DFT results

Within SevenNet-0 (machine-learned potential), tetragonal BaLaN [P4/nmm] (remark: doubtful: it relaxed to a cell whose proportions differ from the given one's by over 8%) is found to have a formation energy of -0.9 eV/atom. Within SevenNet-0 (machine-learned potential), Fe6Co3PdNi2 [P4/mmm] is found to have a formation energy of 0.0 eV/atom. orthorhombic ordered Sc₂Te₀.₇₅Se₀.₂₅ [Amm2] was studied in PBEsol, where its DOS near E_F (about ±0.4 eV) equals 0.886 states/eV per atom, its polycrystalline shear modulus in the Voigt-Reuss-Hill approximation equals 39.82 GPa, its isotropic Young's modulus in the Voigt–Reuss–Hill (VRH) scheme equals 102.4 GPa, its VRH Poisson's ratio equals 0.286, its polycrystalline P-wave velocity equals 4.971 km s⁻¹ and its transverse elastic wave velocity in the polycrystal equals 2.722 km s⁻¹. Within mBEEF, La3Pd2O7 [I4/mmm] is found to have a DOS near E_F (about ±0.4 eV) of 0.174 states/eV per atom. Within r²SCAN, tetragonal La₂NiGa₁₀ [I4/mmm] (+1% biaxial strain in the (100) plane) is found to have a DOS near E_F (about ±0.4 eV) of 0.245 states/eV per atom and an avg. in-plane stress (+ = tension) of 1.004 GPa. Zn4S2SeTe [Ama2] was studied in HSE06, where its theoretical energy band gap equals 1.7 eV. Within HSE06, hexagonal Zr₂FeSi₃ [P6₃/mmc] is found to have a theoretical energy band gap of 0.0 eV. SrCa2In4O9 [R32] was studied in PBEsol, where its formation energy equals -2.1 eV/atom. hexagonal ZrMo₆P₄ [P6̄m2] (on the lattice of ZrFe6P4) was studied in revTPSS, where its DOS near E_F (about ±0.4 eV) equals 0.656 states/eV per atom. Fe5WSi4 [P4/mmm] was studied in r²SCAN, where its bulk elastic modulus equals 289 GPa. triclinic C₁₄H₆Mn₂O₆ [P1̄] (at 6 GPa) was studied in HSE06+D3, where its theoretical energy band gap equals 4.0 eV. Within Stillinger-Weber (force field), Hg5ZnSe5Te [P3] is found to have a cell volume per atom of 28 Å³ per atom. Within HSE06, trigonal Nb₃Si₅C₈ [P3m1] (at 6 GPa) is found to have a theoretical energy band gap of 0.0 eV. Within PBEsol, Pd3Sn [Fm-3m] is found to have a cell volume per atom of 16 Å³ per atom. As measured, Pd3Sn (Pm-3m) has a volume of 15.71 Å³/atom (diffraction). Within TASK, orthorhombic CdSn₂S₃ [Cmcm] is found to have a DOS near E_F (about ±0.4 eV) of 0.037 states/eV per atom. cubic Mn₆FeAlO₂ [Fm3̄m] was studied in PET-OMat-S (machine-learned potential), where its polycrystalline shear modulus in the Voigt-Reuss-Hill approximation equals 32.35 GPa, its isotropic Young's modulus in the Voigt–Reuss–Hill (VRH) scheme equals 84.64 GPa, its elastic stiffness c11 equals 101.7 GPa, its elastic stiffness c12 equals 59.49 GPa, its elastic stiffness c44 equals 43.05 GPa and its VRH Poisson's ratio equals 0.308.